- MoGe (P6/mmm, #191): optB88-vdW density of states within about 0.2 eV of the Fermi energy 0.628 states/eV per atom
- TaW (Cmmm), +1.5% uniaxial strain along [100]: DFT-PBEsol density of states within about 0.2 eV of the Fermi energy 0.717 states/eV per atom, mean carrier speed at the Fermi energy 6.556 10⁵ m/s, E(ε) − E(0) 2.531 meV per atom, uniaxial stress σ (positive in tension) 3.496 GPa
- HgGa (Aem2, #39): DFT-r2SCAN (remark: doubtful) density of states within about 0.2 eV of the Fermi energy 0.311 states/eV per atom
- L12 TaRh<sub>3</sub>: PW91 density of states within about 0.2 eV of the Fermi energy 0.567 states/eV per atom, mean carrier speed at the Fermi energy 5.077 10⁵ m/s
- cesium chromium trichloride (P6<sub>3</sub>/mmc, #194): DFT-PBE density of states within about 0.2 eV of the Fermi energy 0.550 states/eV per atom, spin polarization around the Fermi energy 100 %, max. atomic spin moment m<sub>s</sub> 4.002 μB [experiment: CsCrCl3 (phase not stated): ordered moment 3.2 μB (for Cr, neutron diffraction)]
- La2RuAlO6 (R-3): DFT-r2SCAN density of states within about 0.2 eV of the Fermi energy 0.421 states/eV per atom, spin polarization around the Fermi energy -99.82 %, max. atomic spin moment m<sub>s</sub> 0.737 μB
- Ru<sub>2</sub>ClBr<sub>5</sub> (Amm2, #38): PBE+D3(BJ) density of states within about 0.2 eV of the Fermi energy 0.729 states/eV per atom
- WPt (P4/mmm): optB88-vdW density of states within about 0.2 eV of the Fermi energy 0.733 states/eV per atom, mean carrier speed at the Fermi energy 4.560 10⁵ m/s
- Hf2Ge (I4/mcm), +2% biaxial strain in the (001) plane, other dimensions held: DFT-PBE density of states within about 0.2 eV of the Fermi energy 0.408 states/eV per atom, mean biaxial stress (tension positive) 5.894 GPa
- Ni<sub>2</sub>GeSi (Pmm2, #25): DFT-PBEsol density of states within about 0.2 eV of the Fermi energy 0.311 states/eV per atom, mean carrier speed at the Fermi energy 5.861 10⁵ m/s
- LiTi3S6 (P-3m1), on the lattice of LiMo3S6: RPBE density of states within about 0.2 eV of the Fermi energy 0.312 states/eV per atom
- Cd<sub>3</sub>Se<sub>2</sub>Te (Immm, #71): LAK density of states within about 0.2 eV of the Fermi energy 0.106 states/eV per atom
- L1₁-ordered PtCu: DFT-r2SCAN (remark: doubtful) density of states within about 0.2 eV of the Fermi energy 0.388 states/eV per atom
- fcc cobalt: DFT-PBE density of states within about 0.2 eV of the Fermi energy 1.174 states/eV per atom, mean carrier speed at the Fermi energy 3.743 10⁵ m/s, spin polarization around the Fermi energy -73.58 %, shear modulus (VRH average) 103.1 GPa, Young's modulus E in the Hill approximation 266.1 GPa, elastic modulus C<sub>11</sub> 295.1 GPa [experiment: Young's modulus 199.7 GPa (β (fcc), 298 K), C11 225 GPa (298 K); Co (P63/mmc): shear modulus 76.532 GPa]
- TaNbCN (P3m1): DFT-PBEsol density of states within about 0.2 eV of the Fermi energy 0.600 states/eV per atom
- PbGe (F-43m, #216): rev-vdW-DF2 density of states within about 0.2 eV of the Fermi energy 0.184 states/eV per atom, mean carrier speed at the Fermi energy 8.063 10⁵ m/s
- Sn<sub>7</sub>Ge (P-43m, #215), (110) biaxial strain, ε = +0.75%: DFT-r2SCAN density of states within about 0.2 eV of the Fermi energy 0.060 states/eV per atom
- MgCu<sub>2</sub> (I4/mmm, #139), -1.5% uniaxial strain parallel to [100]: PW91 density of states within about 0.2 eV of the Fermi energy 0.318 states/eV per atom, mean carrier speed at the Fermi energy 10.45 10⁵ m/s
- Sr<sub>2</sub>HgH<sub>6</sub> (I4/mmm, #139): DFT-r2SCAN density of states within about 0.2 eV of the Fermi energy 0.013 states/eV per atom
- GaY<sub>2</sub>BAs<sub>4</sub> (Pm, #6): DFT-PBEsol density of states within about 0.2 eV of the Fermi energy 0.172 states/eV per atom
- LaB6 (Pm-3m): DFT-r2SCAN density of states within about 0.2 eV of the Fermi energy 0.127 states/eV per atom, shear modulus (VRH average) 142.7 GPa, Young's modulus E in the Hill approximation 338.9 GPa, elastic modulus C<sub>11</sub> 496.4 GPa, elastic modulus C<sub>12</sub> 22.96 GPa, elastic modulus C<sub>44</sub> 100.4 GPa [experiment: Young's modulus 479 GPa (298 K), C11 474 GPa (single crystal, 200 K, ultrasonic), C12 18.2 GPa (single crystal, 300 K, sound velocity), C44 84 GPa (single crystal, 200 K, ultrasonic)]
- NbReS<sub>4</sub> (P-6m2, #187): DFT-r2SCAN density of states within about 0.2 eV of the Fermi energy 0.726 states/eV per atom
- MnCoNi<sub>6</sub> (P4/mmm, #123), -1.5% uniaxial strain parallel to [001]: DFT-PBE density of states within about 0.2 eV of the Fermi energy 1.167 states/eV per atom, spin polarization around the Fermi energy -66.33 %, max. atomic spin moment m<sub>s</sub> 3.369 μB, E(ε) − E(0) 1.104 meV per atom, uniaxial stress σ (positive in tension) -2.286 GPa
- ZrMoN2 (P-6m2), +2% biaxial strain in the (10-10) plane: DFT-r2SCAN density of states within about 0.2 eV of the Fermi energy 0.290 states/eV per atom, mean biaxial stress (tension positive) 9.602 GPa